Compound	Space group	System	Theory	Remark	Result	experiment
ordered Sc0.5Al0.5N	R-3m	-	AM05	-	theoretical direct gap E_g,dir 1.444 eV	-
MoReS2Se2	P-6m2	ε_[11-20] = -1.5%, uniaxial	optB88-vdW	-	average volume per atom 19 Å3/atom	-
ordered Sn0.5Ge0.2Si0.3	R3m	ε_[0001] = +3%, uniaxial	PBE	-	average volume per atom 29 Å3/atom	-
NiAl2	P-3m1	-	PBEsol	-	average volume per atom 14 Å3/atom	-
SrTiO3 (STO)	P4mm	-	r2SCAN	doubtful: it includes the strain energy of another functional's geometry	energy relative to the Amm2 phase 0.01 meV/atom	-
HfZrO4	P-4m2	+1.2% biaxial strain in the (001) plane	PBE	-	lattice constant a 3.655 angstrom; cell length c 5.237 angstrom; theoretical density 7.920 g/cm³; mean nearest-neighbour distance 2.088 angstrom; shortest center-to-vertex distance in the Zr coordination polyhedron 2.090 angstrom; longest Zr bond length in the first coordination shell 2.090 angstrom	-
ScTaO4 (scandium tantalate)	I-4m2	-	PBE	-	direction-averaged hole mass m_h (harmonic mean) 2.118 mₑ	-
9R lithium metal	R-3m	ε_[0001] = +2%, uniaxial	BLYP	-	average volume per atom 20 Å3/atom	unstrained Li (R-3m): volume = 21.06 Å³/atom (20 K, diffraction)